{"formula": "BiMgAu", "sg": "R-3m", "xc": "r2SCAN", "ΔHf [eV/atom]": -0.3}
{"formula": "chalcopyrite SnZnP2", "case": "+2.4% biaxial strain in the (100) plane, other dimensions held", "xc": "r2SCAN", "calculated bandgap [eV]": 0.9, "observed": "unstrained SnZnP2 (chalcopyrite, I-42d): band gap = 1.6 eV"}
{"formula": "AuRbKBr3Cl", "sg": "Pm", "xc": "HSE06", "density of electronic states g(E) within roughly 0.4 eV on either side of the Fermi level [states/eV per atom]": 0.308, "Voigt–Reuss–Hill shear modulus [GPa]": 5.75, "polycrystalline Young's modulus (Hill) [GPa]": 14.60, "frequency of the highest optical mode at Γ in the computed cell [cm⁻¹]": 235.6, "ΔH_mix relative to Rb2AuBr3Cl (Amm2) and K2AuBr3Cl (Amm2) [meV/atom]": 0.349, "νH": 0.270}
{"formula": "AlCsSi", "sg": "P-6m2", "xc": "GAM", "calculated bandgap [eV]": 0.4}
{"formula": "Mo2Ru3Al2Rh", "sg": "Amm2", "xc": "PET-OMat-S (machine-learned potential)", "frequency of the lowest Γ-point optical mode (negative values denote imaginary frequencies) [cm⁻¹]": -25.21}
{"formula": "Bi2CaSrF10", "sg": "C2", "xc": "MS2", "remark": "doubtful: it includes the strain energy of another functional's geometry", "ΔHf [eV/atom]": -2.9}
{"formula": "KScTe2", "sg": "P63/mmc", "xc": "PBEsol", "frequency of the lowest Γ-point optical mode (negative values denote imaginary frequencies) [cm⁻¹]": 32.49}
{"formula": "ZrS", "sg": "P4/nmm", "case": "-0.8% biaxial strain in the (110) plane", "xc": "TM", "density of electronic states g(E) within roughly 0.2 eV on either side of the Fermi level [states/eV per atom]": 0.661, "E_strained − E_unstrained [meV/atom]": 2.395, "direction-averaged in-plane stress σip (positive for tension) [GPa]": -2.769}
{"formula": "Al2In3NP4", "sg": "Imm2", "xc": "HSE06", "calculated Eg^dir [eV]": 0.940}
{"formula": "Sn4Ge7Si", "sg": "P3m1", "case": "-3% biaxial strain in the (0001) plane", "xc": "MACE-MPA-0 (machine-learned potential)", "frequency of the lowest Γ-point optical mode (negative values denote imaginary frequencies) [cm⁻¹]": 27.85}
{"formula": "In3Lu6PN2", "sg": "C2/m", "xc": "PET-OMat-S (machine-learned potential)", "remark": "without LO-TO splitting", "maximum zone-center phonon frequency (no LO-TO splitting) [cm⁻¹]": 393}
{"formula": "TiZr5O6", "sg": "P-6", "xc": "r2SCAN", "density of electronic states g(E) within roughly 0.4 eV on either side of the Fermi level [states/eV per atom]": 0.083, "frequency of the highest optical mode at Γ in the computed cell [cm⁻¹]": 549.4, "ΔH_mix relative to TiO (P-62m) and ZrO (P-62m) [meV/atom]": 21.39}
{"formula": "InZr3", "sg": "P63/mmc", "xc": "HSE03", "atomic volume [Å3/atom]": 22, "observed": "InZr3 (Pm-3m): volume = 22.18 Å³/atom (diffraction)"}
{"formula": "MgScTi", "sg": "P3m1", "xc": "r2SCAN", "atomic volume [Å3/atom]": 21}
{"formula": "CsRbBr2", "sg": "R-3m", "xc": "HSE06", "calculated Eg^dir [eV]": 5.386}
{"formula": "Hg3CdSSe3", "sg": "Pm", "xc": "HISS", "effective mass of electrons [m₀]": 0.06}